With rev-vdW-DF2, we obtain for an isolated sheet of Cr1 S3 Sb1 in No. 156 (number of layers: 2) (remark: doubtful) a work function Φ of 5.23 eV.
Calculations on a sheet of WMoS4 in Pmmn (2 layers) with HSE06@PBE yield a valence band maximum below the vacuum level of 5.56 eV.
With PBE+D3(BJ), we obtain for a sheet of SnP2S6 in R3 (2 layers) a CBM depth below vacuum of 4.94 eV.
Calculations on a neutral N interstitial in CrB-type NiB (supercell of 24 atoms, under boron-rich conditions) with LDA (remark: doubtful: it includes the strain energy of another functional's geometry) yield a defect formation enthalpy ΔHf of 3.37 eV.
Calculations on a neutral Ni-on-As antisite defect in pyrite-type NiAs2 (supercell of 24 atoms) with PBE yield an average outward displacement of the defect's nearest neighbors of -0.113 Å and a displacement d_max of the most displaced host atom of 0.688 Å.
Calculations on Br2 K2 O1 Rb2 in No. 44 with SevenNet-0 (machine-learned potential) yield a bulk modulus of 18 GPa.
With r2SCAN, we obtain for a (10-10) thin film of Ga1 Ti2 (~8 Å thick, outermost Ga replaced by Sn) (remark: doubtful) a work function Φ of 4.31 eV.
Calculations on HfMoN2O2 in C2/m with PBEsol (remark: without LO-TO splitting) yield a highest optical phonon frequency at Γ of 939 cm⁻¹.
Calculations on Al substituting for Ge in TiTaSiGe in Pmm2 (25% Al) with rev-vdW-DF2 yield a D(E) averaged from about 0.4 eV below to about 0.4 eV above EF of 0.517 states/eV per atom.
Calculations on NiCuAl in I4mm with PBEsol yield a volume of 11.7 Å³ per atom.
With r2SCAN, we obtain for Na2CdPb in F-43m a cell length a of 7.366 Å. In the lab, Na2CdPb (F-43m) shows a = 7.39 Å (diffraction).
With r2SCAN, we obtain for the ordered MoAs0.5P0.5(100) surface in No. 31 (6.5 Å thick layer) a calculated energy band gap of 0.00 eV.